crystal, symmetry, system, experiment, functional, volume per atom [Å^3/atom]
Ni2PdSn2, #156, +1.5% biaxial strain in the (0001) plane, -, GGA-PBEsol, 16.4
cubic perovskite BaNbO3, -, at 6 GPa, BaNbO3 (Pm-3m) at ambient pressure: volume = 13.18 Å³/atom (diffraction), vdW-DF-cx, 13.3